DFT results

At the GGA-PBE level, In2AlN3 (indium aluminum nitride) (P-3m1) shows a volume per atom of 11.5 A^3/atom. According to WC, ZrWN2 (zirconium tungsten nitride) (P-3m1) has a volume per atom of 11.0 A^3/atom. At the MACE-MPA-0 (machine-learned potential) level, AgCuSc2S4 (I-4) shows a volume per atom of 23.0 A^3/atom. At the GGA-PBE level, Mn6Ga2CN (P4/mmm) (-2.25% strain applied along the [001] axis) shows a volume per atom of 10.7 A^3/atom. According to rigid-ion Morse (force field), ordered Ge0.5Si0.5O2 (Cmmm) ((001) in-plane biaxial strain of +1.5%) has a volume per atom of 9.0 A^3/atom. As measured, Mg2Si (Fm-3m) has a volume of 21.22 Å³/atom (diffraction). At the GGA-PBE level, Mg2Si (Fm-3m) shows a volume per atom of 21.5 A^3/atom. According to PET-OMat-S (machine-learned potential), Zr2Al (I4/mcm) has a volume per atom of 21.0 A^3/atom. In experiments on GaP (F-43m), the volume is 20.24 Å³/atom (diffraction). According to GFN1-xTB (tight binding), GaP (gallium phosphide) (R-3m) has a volume per atom of 23.6 A^3/atom. At the rigid-ion Morse (force field) level, ordered Sr0.5Ca0.5SnO3 (Fm-3m) shows a volume per atom of 13.2 A^3/atom. According to WC, MgGeN2 (P3m1) has a volume per atom of 12.0 A^3/atom. As measured, unstrained SiO2 (C2221) has a volume of 15.08 Å³/atom (diffraction). At the WC level, orthorhombic tridymite (SiO2) (C2221) (+1.5% strain applied along the [100] axis) shows a volume per atom of 14.2 A^3/atom. As measured, Sb (R-3m) has a volume of 29.99 Å³/atom (78 K, diffraction). At the RPBE level, rhombohedral Sb (R-3m) shows a volume per atom of 33.1 A^3/atom.